Calculated properties

Crystal & Space group & Case & experimental value & Functional & Remark & Result \\
\hline
Co₆CaSb₄ & P6̄m2, No. 187 & neutral cobalt vacancy (V_Co) (11-fold site), 33 atoms/cell & - & r2SCAN+rVV10 & - & density of states within about 0.4 eV of the Fermi level 0.570 states/eV per atom; spin polarisation near the Fermi level -23.15 %; net spin moment of the cell 16.82 μB; largest spin moment on one atom 1.427 μB \\
ZnCdMg₂Se₄ & P3m1, No. 156 & - & - & r2SCAN+D3(BJ)-ATM & - & hole mass (harmonic mean over directions) 0.474 m_e \\
TiTe2 & P63mc & sheet, 4 layers & - & r2SCAN+D3(BJ) & - & cleavage energy 0.42 J/m² \\
(010)-oriented Sc₂Te₃ surface & C2/m, No. 12 & slab thickness = 18.2 Å & - & LDA & - & ionization energy 4.87 eV \\
Al₂Ta₃ZrC₂ & P3m1, No. 156 & neutral interstitial aluminum (Alᵢ), 32 atoms/cell & - & r2SCAN+SOC & - & density of states within about 0.4 eV of the Fermi level 0.284 states/eV per atom \\
RuWV & P4/nmm, No. 129 & - & - & PBEsol+DMFT & - & largest lasting moment of a d shell in the paramagnet 0.122 μB; largest instantaneous moment of a d shell 1.773 μB; mass enhancement of the quasiparticles 1.175 \\
InAu₄Sc₂Mg & - & thin film exposing the (112̄0) face, thickness ≈ 12 Å, indexed as {110} in the underlying cubic cell, Ga substituted for the outermost In & - & HSE06 & - & work function 3.95 eV \\
(0001)-oriented Co₃Fe₄ surface & R3̄m, No. 166 & slab thickness = 17.0 Å & - & v2-sregTM & - & largest spin moment on one atom 3.072 μB \\
In₂Cu₄TiMg & P4/mmm, No. 123 & neutral indium on the copper site (In_Cu), 32-atom supercell, referenced to the pure elements & - & HSE06 & doubtful: it includes the strain energy of another functional's geometry & formation energy 1.34 eV \\
wurtzite CdTe & P6₃mc, No. 186 & substitutional zirconium impurity at the cadmium site (Zr_Cd), 1-in-18 replacement & CdTe (P63mc): band gap 1.47 eV (film, UV-Vis absorption) & v2-sregTM & doubtful: the moment doesn't fit the electron count, so bands are partly filled on this k-mesh & calculated widest gap near the Fermi level 1.220 eV; calculated gap between filled and empty levels 0.000 eV \\
KSO₄ & P1̄, No. 2 & neutral potassium vacancy (V_K), 24 atoms/cell & - & r2SCAN+D3(BJ) & - & net spin moment of the cell 1 μB; largest spin moment on one atom 0.354 μB \\
DyLiCs₂Br₆ & P4/mmm, No. 123 & - & - & HSE06 & doubtful: the run may have ended in a false, metastable or unconverged electronic or spin state & largest spin moment on one atom 4.899 μB \\
Mn₃N₂ & P4/mmm, No. 123 & substitutional lutetium impurity at the manganese site (Lu_Mn) (14-fold site), 1-in-24 replacement & - & PBEsol & - & density of states within about 0.4 eV of the Fermi level 0.638 states/eV per atom; spin polarisation near the Fermi level -3.94 %; net spin moment of the cell 2.579 μB; largest spin moment on one atom 2.676 μB \\
La8Bi2AsP3Te2 & C2/m & - & - & r2SCAN+SOC & doubtful: it includes the strain energy of another functional's geometry & energy of mixing from La4BiAs2Te and La4BiP2Te in the P2/m structure 0.579 meV/atom \\
RhTaZr₂ & P4/mmm, No. 123 & - & - & PBEsol & - & density of states within about 0.4 eV of the Fermi level 0.911 states/eV per atom \\
CoNi3Cu3 & R3m & (11-20) surface, 4.9 Å film & - & PBEsol & - & density of states within about 0.2 eV of the Fermi level 1.240 states/eV per atom; spin polarisation near the Fermi level -71.70 %; largest spin moment on one atom 1.884 μB \\
SrSiV₂O₈ & P3̄, No. 147 & neutral copper interstitial defect (Cuᵢ), 36 atoms/cell & - & vdW-DF-C09 & - & net spin moment of the cell 1 μB; largest spin moment on one atom 0.253 μB \\
Rb2RhCo2S4 & Fmmm & - & - & PBEsol & - & electron effective mass 1.56 electron masses \\
CaCuO2 & Cmcm & - & CaCuO2 (P4/mmm): band gap 1.5 eV & r2SCAN & - & calculated band gap 0.00 eV \\
(100)-oriented CrTa₄ surface & I4/m, No. 87 & slab thickness = 3.6 Å & - & rev-vdW-DF2+SOC & - & work function 4.19 eV \\
AgMg₂F₅ & Cmcm, No. 63 & substitutional bromine impurity at the fluorine site (Br_F) (site 3 of 3), 1-in-30 replacement & - & HSE06 & - & substitution energy 3.30 eV \\
(100)-oriented Y₄SiSe₃ surface & I4/mmm, No. 139 & slab thickness = 5.7 Å & - & r2SCAN & - & mean distance to the nearest neighbour 2.848 Å; distance between the film's outermost nuclei 3.274 Å; shortest distance between two atoms 2.785 Å \\
(010)-oriented NiY₂Ge surface & P2₁/m, No. 11 & slab thickness = 4.1 Å & - & PBEsol & - & surface energy 1.36 J/m² \\
Ag₂MgSiTe₄ & I4̄2m, No. 121 & substitutional sodium impurity at the silver site (Na_Ag), 1-in-8 replacement & - & r2SCAN & - & lattice constant a 6.309 Å; lattice constant c 12.75 Å; mean distance from the doped site to its 4 nearest neighbours 2.933 Å; change in volume per atom 1.410 % \\
PtPd₅FeCr & Amm2, No. 38 & - & - & r2SCAN & - & density of states within about 0.4 eV of the Fermi level 0.967 states/eV per atom; spin polarisation near the Fermi level 16.89 %; largest spin moment on one atom 3.530 μB; energy of mixing from CrFePt6 and CrFePd6 in the P4/mmm structure -9.158 meV/atom \\
La₄CSe₃ & P2/c, No. 13 & - & - & PET-OMat-S (machine-learned potential) & - & formation energy -1.54 eV per atom \\
Fe5Co6Ga & Immm & - & - & PBEsol+DMFT & - & largest lasting moment of a d shell in the paramagnet 2.488 μB; largest instantaneous moment of a d shell 2.725 μB \\
Ba3NF3 & P21/m & - & - & r2SCAN & - & formation energy -2.88 eV per atom \\
ZrBi₂CaO₆ & R3, No. 146 & neutral oxygen vacancy (V_O) (4-fold site), 30 atoms/cell & - & B1WC & - & calculated widest gap near the Fermi level 2.130 eV; calculated gap between filled and empty levels 2.130 eV \\
Chevrel-phase Mo₆YSe₈ & - & substitutional bromine impurity at the selenium site (Br_Se) (next to 3 Mo and 1 Y), 1-in-16 replacement & - & LDA & - & density of states within about 0.4 eV of the Fermi level 0.287 states/eV per atom \\
(010)-oriented AgCoLa₂ surface & P2₁/m, No. 11 & slab thickness = 4.5 Å & - & r2SCAN+rVV10 & - & surface energy 0.91 J/m² \\
PtSeTe & P2₁/m, No. 11 & neutral selenium on the platinum site (Se_Pt), 24 atoms/cell & - & r2SCAN & - & density of states within about 0.4 eV of the Fermi level 0.307 states/eV per atom \\